Computed values

At the PET-OMat corrected by r2SCAN+U, by classical dynamics level, rhombohedral BaCeO$_{3}$ [R-3c] (element: O, temperature: 1200, vacancies: 2) shows a log10 of O's tracer diffusion coefficient (or its upper limit) at 1200 K with 2% of its sites empty, in dynamics under a potential corrected by DFT of -6.43 cm²/s, a log ionic conductivity of O (or its upper limit) at 1200 K with 2% of its sites empty of -1.00 log₁₀ of S/cm and an activation energy of O's diffusion with 2% of its sites empty, in dynamics under a potential corrected by DFT of 0.47 eV.
According to r2SCAN+rVV10, the (001) surface plane of tetragonal BaInGeF [P4/nmm] has a surface energy of 0.86 J/m2.
At the r2SCAN level, monoclinic Mn$_{2}$As$_{2}$O$_{7}$ [C2/c] shows a largest atomic moment of 4.17 μB, a magnetisation of 0.00 T and a lead of parallel spins over the best other order of -12 meV per magnetic atom.
At the r2SCAN level, monoclinic GeB$_{4}$O$_{7}$ [P2/c] shows a volume of 12.3 Å³/atom.
According to r2SCAN, a H interstitial (H$_{\mathrm{i}}$) in orthorhombic Sc$_{2}$MgSb$_{2}$Te [Immm] has a binding energy of one added H atom of -1.05 eV, a volume that one added H atom takes up of 1.6 Å³ and a change of the cell's net moment with one H atom added of 0.00 μB.
At the HSE06 level, Mn3Hf(SeO3)8 [P-1] shows a computed band gap of 3.21 eV.
At the the study of doping limits (r2SCAN, against HSE06's band edges) level, AgSbSiO5 [Pnna] shows a n-type doping limit below the conduction-band bottom of 0.96 eV.
At the r2SCAN level, trigonal NaCaCuSiC$_{6}$ [P3m1] shows a net moment of 0.00 μB/atom.
At the HSE06 level, orthorhombic Ag$_{2}$WO$_{4}$ [Pnnm] shows a computed band gap of 2.90 eV. As measured, Ag2WO4 (Fd-3m) has a band gap of 3.21 eV (powder, diffuse reflectance).
According to DD-r2SCANH with spin-orbit coupling, orthorhombic Rb$_{2}$Zn$_{3}$S$_{4}$ [Ibam] has a computed band gap of 4.84 eV.
According to r2SCAN, monoclinic La$_{2}$TiRuO$_{6}$ [P2$_{1}$/c] has a volume of 12.4 Å³/atom.
According to r2SCAN+rVV10, CdGa2Al2SiSb6 [I-42d] has a computed band gap of 0.87 eV.
According to r2SCAN+rVV10, monoclinic In$_{2}$WO$_{4}$ [C2] has an energy of formation of -1.68 eV/atom.
According to r2SCAN, Th2MoO4(AsO4)2 [C2/c] has a density of 5.08 g/cm³, an energy above competing phases of 14 meV/atom and a cohesive energy of 5.90 eV/atom.
At the r2SCAN level, tetragonal Hg$_{5}$Zn$_{3}$S$_{8}$ [I-4m2] shows a bulk modulus of 65 GPa.
According to HSE06, rhombohedral NaNbN$_{2}$ [R-3m] has a computed least direct gap of 2.27 eV, a computed band gap with spin-orbit coupling of 1.94 eV, a density of 5.05 g/cm³ and an energy above competing phases of 14 meV/atom.
According to r2SCAN, layered hexagonal MgMoN$_{2}$ has a volume of 9.6 Å³/atom. As measured, it has a volume of 9.68 Å³/atom (298 K, diffraction).
According to HSE06, rhombohedral ZnZrF$_{6}$ [R-3] has a computed least direct gap of 8.66 eV.
At the r2SCAN level, cubic YScC [F-43m] shows a density of 3.93 g/cm³, an energy above competing phases of 38 meV/atom, a cohesive energy of 5.71 eV/atom and a states at Fermi level of 0.54 per eV per atom.
According to r2SCAN, a neutral vacancy on the O sublattice (VO) in tetragonal SrAcMgAsO$_{6}$ [P4$_{2}$/mmc] has a change of the net moment by a vacancy of 0.00 μB.
At the an optimally tuned hybrid (PBE-based) level, monoclinic BaH$_{2}$S$_{4}$ [P2$_{1}$] shows a tuned share of exact exchange at short range of 29.8 % and a spread of the Wannier function that it's tuned on of 4.63 Å².
According to r2SCAN, WRe [Cmme] has a net moment of 0.00 μB/atom.
According to r2SCAN+rVV10, trigonal Cd$_{2}$I$_{3}$ [P-3m1] has a density of 5.54 g/cm³, an energy above competing phases of 22 meV/atom and a cohesive energy of 2.02 eV/atom.
At the r2SCAN level, a H interstitial (H$_{\mathrm{i}}$) in rhombohedral BeMoN$_{2}$ [R3m] shows a volume that one added H atom takes up of 2.7 Å³ and a change of the cell's net moment with one H atom added of 0.96 μB.
According to r2SCAN, tetragonal Hf$_{2}$CuAu$_{2}$ [I4/mmm] has a volume of 17.8 Å³/atom.
At the r2SCAN level, the (0001) surface plane of hexagonal Tl$_{2}$MgRh$_{3}$O$_{8}$ [P6$_{3}$/mmc] shows a work function of 4.49 eV.
According to r2SCAN, hexagonal ZnSn$_{3}$O$_{7}$ [P6$_{3}$] has a density of 6.76 g/cm³ and a cohesive energy of 4.55 eV/atom.
According to r2SCAN, orthorhombic Cu$_{2}$GaS$_{3}$ [Imm2] has a bulk modulus of 86 GPa.
At the r2SCAN level, ThPt3 [Pm-3m] shows a volume of 18.8 Å³/atom.
At the evGW0 from r2SCAN level, monoclinic AlSeBr$_{7}$ [Pc] shows a least direct gap by evGW0 of 4.46 eV.
According to r2SCAN+rVV10, monoclinic Sr$_{2}$Al$_{4}$PoTe$_{7}$ [C2] has an energy of formation of -0.95 eV/atom.
According to r2SCANh, triclinic NiGa$_{16}$TiSn$_{6}$O$_{40}$ [P1] has an energy of formation of -1.95 eV/atom.